rhombohedral RbCsO in R-3m, #166 by vdW-DF3-opt2 -> formation energy -1.13 eV per atom
Li6TiI8 in Fm-3m by DFT (r2SCAN) (remark: the magnetic order is undecided) -> magnetic moment 0.00 μB per atom
Fe2O(PO4) in I41md by DFT (r2SCAN) -> formation energy -2.00 eV per atom
CrRh2Te4 in C2/m by DFT (PBE) -> magnetic moment 0.00 μB per atom
tetragonal MnBaO2 in I-42d, #122 by DFT (r2SCAN) -> calculated band gap 1.77 eV
AlZr2N MAX phase by DFT (r2SCAN) -> shear modulus 104 GPa, Young's modulus 254 GPa
orthorhombic FeRbSiO4 in Pna21, #33 by r2SCAN+U -> calculated band gap 3.49 eV
NaTiF4 in P21/c by r2SCAN+U -> volume 13.3 Å³ per atom; vs observed: NaTiF4 (Pbcn): volume 13.21 Å³/atom (diffraction)
hexagonal Sn3Ti5Si in P63/mcm, #193 by DFT (r2SCAN) -> magnetic moment 0.00 μB per atom
orthorhombic Bi3NaO4Cl2 in Amm2, #38 by r2SCANh -> magnetic moment 0.00 μB per atom
orthorhombic Mn3Rb2Se4 in Ibam, #72 by DFT (PBE) -> calculated band gap 1.39 eV
norsethite-type BaMnC2O6 in R-3m, #166 by DFT (r2SCAN) -> magnetic moment 0.00 μB per atom
monoclinic CrMgY2O6 in P21/c, #14 by DFT (PBE) -> magnetic moment 0.20 μB per atom
Ti6BeGa2 in P-62m by DFT (r2SCAN) -> formation energy -0.30 eV per atom
monoclinic IrHf2Ge in P21/m, #11 by DFT (r2SCAN) -> magnetic moment 0.00 μB per atom
orthorhombic RhGdC2 in Amm2, #38 by DFT (r2SCAN) -> largest atomic moment 6.97 μB, magnetisation 1.50 T, size of the spin polarisation at Fermi level 19 %, lead of parallel spins over the best other order 4 meV per magnetic atom
CsCl-type TlF by DFT (PBE) -> magnetic moment 0.00 μB per atom
HfCo4Ge2 in P42/mnm, no spin by DFT (PBE) -> density 10.10 g/cm³, cohesive energy 5.15 eV/atom, states at Fermi level 1.40 per eV per atom
hexagonal CuLaSi in P63/mmc, #194 by DFT (r2SCAN) -> formation energy -0.67 eV per atom
monoclinic InP3O9 in Cc, #9 by DFT (r2SCAN) -> volume 13.3 Å³ per atom; vs observed: volume 13.12 Å³/atom (diffraction)
trigonal BiPoF in P3m1, #156 by r2SCAN+rVV10 -> formation energy -1.16 eV per atom
Sc2BC2 in I4/mmm by DFT (r2SCAN) -> shear modulus 78 GPa, Young's modulus 198 GPa
cubic CdHgCs2F6 in Fm-3m, #225 by DD-r2SCANH with spin-orbit coupling -> calculated band gap 6.10 eV
monoclinic Mn3Be10O16 in P2/m, #10 by r2SCAN+U -> density 3.82 g/cm³, energy above competing phases 82 meV/atom